Simulation summary

CdGa2S4 (space group P-42m) by HSEsol => net spin moment 0.00 μ_B/atom
CuSe3ThTl (space group Cmcm) by r2SCAN meta-GGA => crystallographic density Dx 7.33 g/cm³, decomposition energy ΔEd (compound minus competing phases) -36 meV/atom, cohesive energy 4.49 eV atom⁻¹
SbSe2TeTl3 (space group P2_12_12_1) by r²SCAN+rVV10 => crystallographic density Dx 7.65 g/cm³, decomposition energy ΔEd (compound minus competing phases) 11 meV/atom, cohesive energy 2.90 eV atom⁻¹
CsF6HfK (space group P3m1) by HSE06 hybrid DFT => calculated VBM–CBM gap 9.20 eV
CrF6KV (space group F-43m) by DFT (PBE) => average volume per atom 14.3 Å3/atom
B4Os5Ru2 (space group R-3m) by r2SCAN meta-GGA => formation energy per atom -0.18 eV atom⁻¹
CsF6TiV (space group Imma) by r2SCAN meta-GGA => average volume per atom 16.3 Å3/atom
CaMnO3 (space group Imma) by r²SCAN+U => calculated direct gap Eg^dir 1.33 eV; vs expt.: CaMnO3 (Pnma): band gap = 1.55 eV (onset of optical conductivity)